Computed values

[SevenNet-l3i5 (machine-learned potential)] NbN [P63mc]: atomic volume = 13 Å³/atom; vs measured: NbN (Fm-3m): volume = 10.50 Å³/atom (diffraction)
[r²SCAN] SnAgAu₂ [P-6m2]: electronic density of states near the Fermi level (within about 0.2 eV) = 0.455 states/eV per atom, mean magnitude of the group velocity on the Fermi surface = 8.434 10⁵ m/s
[PBEsol] epsilon-TiH2 [I4/mmm]: C33 = 169.6 GPa, C44 = 21.29 GPa, Hill-averaged Poisson ratio = 0.419, polycrystalline P-wave velocity = 6.829 km/s, v_t (polycrystal) = 2.552 km/s, Debye temperature (elastic) = 451.7 K
[r²SCAN] Ti4Al2CN [P-3m1]: electronic density of states near the Fermi level (within about 0.2 eV) = 0.434 states/eV per atom
[PBEsol] cubic BAs, -1.2% biaxial strain in the (110) plane: atomic volume = 13 Å³/atom; vs measured: unstrained BAs (F-43m): volume = 13.63 Å³/atom (diffraction)
[GFN1-xTB (tight binding)] SiC [P3m1], +2% uniaxial strain along [1-100], other dimensions held: strain energy = 5.479 meV/atom, uniaxial stress σ (positive in tension) = 7.502 GPa
[rSCAN] A-type Y2O3 [P-3m1] (remark: doubtful): direction-averaged hole mass m_h (harmonic mean) = 0.938 mₑ
[PBEsol] Hf2CN [P4/mmm] (remark: without LO-TO splitting): highest optical phonon frequency at Γ = 558 cm^-1
[PBE] ZnO [F-43m], -1.2% biaxial strain in the (001) plane (remark: without LO-TO splitting): highest optical phonon frequency at Γ = 379 cm^-1; vs measured: unstrained ZnO (P63mc): highest zone-centre phonon = 551.7 cm⁻¹ (single crystal, 10 K, inelastic neutron scattering)
[PBEsol] InCuTi₂ [I4/mmm] (remark: without LO-TO splitting): highest optical phonon frequency at Γ = 279 cm^-1
[PBEsol] Mo₂NbW [P2/m]: Hill-averaged Poisson ratio = 0.307, polycrystalline P-wave velocity = 5.877 km/s, v_t (polycrystal) = 3.100 km/s, Debye temperature (elastic) = 410.4 K
[PET-MAD-S 1.6 (machine-learned potential)] LaSF [P4/nmm], -1.5% biaxial strain in the (001) plane: orientation-averaged phonon thermal conductivity at room temperature = 5.506 W/(m K), lattice thermal conductivity perpendicular to the c axis at room temperature = 6.150 W/(m K), lattice contribution to the c-axis thermal conductivity at room temperature = 4.219 W/(m K), direction-averaged lattice contribution to the thermal conductivity at room temperature with every element isotopically pure = 5.516 W/(m K)
[WC] MoWC [I-4m2]: electronic density of states near the Fermi level (within about 0.2 eV) = 0.403 states/eV per atom
[PBEsol] zinc-blende CdSe [F-43m] (remark: without LO-TO splitting): highest optical phonon frequency at Γ = 168 cm^-1; vs measured: zone-centre TO phonon = 169 cm⁻¹ (zincblende, 300 K)
[PBEsol] NiW [Pm-3m], on the lattice of WMo: electronic density of states near the Fermi level (within about 0.2 eV) = 1.739 states/eV per atom, mean magnitude of the group velocity on the Fermi surface = 2.609 10⁵ m/s, maximum local spin moment = 0.000 μB, direction-averaged ω_p = 5.238 eV, mean ρ_0 × λ over crystal directions = 6.099 10⁻¹⁶ Ω m²
[LDA] GeSi3 [P-4m2]: calculated E_g = 0.3 eV
[WC] hcp Tc: electronic density of states near the Fermi level (within about 0.2 eV) = 0.970 states/eV per atom, mean magnitude of the group velocity on the Fermi surface = 5.197 10⁵ m/s
[PBEsol] rock-salt NaF [Fm-3m], at 6 GPa: Hill-averaged Poisson ratio = 0.279, polycrystalline P-wave velocity = 6.469 km/s, v_t (polycrystal) = 3.580 km/s, Debye temperature (elastic) = 529.8 K; vs measured: NaF (Fm-3m) at ambient pressure: Poisson's ratio = 0.24, Debye temperature = 472 K (from elastic constants); NaF (cubic, Fm-3m) at ambient pressure: longitudinal speed of sound = 5.66 km/s (single crystal, 298 K), transverse speed of sound = 3.33 km/s (single crystal, 298 K)
[PET-MAD-S 1.6 (machine-learned potential)] ZnKSb [P-6m2], +3% biaxial strain in the (0001) plane: strain energy = 17.32 meV/atom, average in-plane normal stress (+ tensile, − compressive) = 2.765 GPa
[LDA] RbO₃F [R3m] (remark: doubtful: it includes the strain energy of another functional's geometry): heat of formation = -0.5 eV/atom
[LDA] tetragonal LaC₂ [I4/mmm], -1.2% biaxial strain in the (001) plane: atomic volume = 16 Å³/atom; vs measured: unstrained LaC2 (I4/mmm): volume = 16.95 Å³/atom (diffraction)
[PBEsol] ordered CaTe₀.₇₅Se₀.₂₅ [Pm-3m]: double refraction (n_e − n_o) = 0.000
[SevenNet-0 (machine-learned potential)] AlMoNbC [P-6m2]: K_0 = 161 GPa
[LDA] ScH₂ [Fm-3m], on the lattice of TiH2: electronic density of states near the Fermi level (within about 0.2 eV) = 0.193 states/eV per atom, mean magnitude of the group velocity on the Fermi surface = 6.414 10⁵ m/s
[PBEsol] ε-FeSi [P2₁3], at 1.5 GPa: wavenumber of the lowest-lying optical phonon at the Brillouin zone centre (negative if imaginary) = 214.1 cm^-1, orientation-averaged phonon thermal conductivity at room temperature = 24.42 W/(m K), direction-averaged lattice contribution to the thermal conductivity at room temperature with every element isotopically pure = 25.00 W/(m K); vs measured: FeSi (P213) at ambient pressure: thermal conductivity = 10.1 W/(m K) (293 K)
[PET-OMat-S (machine-learned potential)] AlYN₂ [P3m1], +2% biaxial strain in the (0001) plane: atomic volume = 15 Å³/atom
[PET-OMat-S (machine-learned potential)] α-MoB₂: atomic volume = 9 Å³/atom; vs measured: volume = 8.14 Å³/atom (diffraction)
[PBEsol] ZnCdSeTe [R3m]: K_0 = 48 GPa
[PET-OMAD-S (machine-learned potential)] RuMoSi [F-43m]: heat of formation = -0.2 eV/atom
[PBEsol] zircon-type LuAsO₄: C33 = 340.4 GPa, C44 = 69.12 GPa, Hill-averaged Poisson ratio = 0.309, polycrystalline P-wave velocity = 5.818 km/s, v_t (polycrystal) = 3.058 km/s, Debye temperature (elastic) = 436.8 K
[LDA] Cd₃Pd₂ [P-3m1], on the lattice of Pd2In3: electronic density of states near the Fermi level (within about 0.2 eV) = 0.377 states/eV per atom
[PBEsol on HSE06 bands + SOC] ordered Ga₀.₅Al₀.₅P [P-4m2], +2% biaxial strain in the (001) plane (remark: doubtful): μ_n (directional avg., T = 300 K) = 442.2 cm²/Vs, average electron mobility μ_e parallel to the strain plane at room temperature = 563.0 cm²/Vs, out-of-plane electron mobility at room temperature under in-plane strain = 200.6 cm²/Vs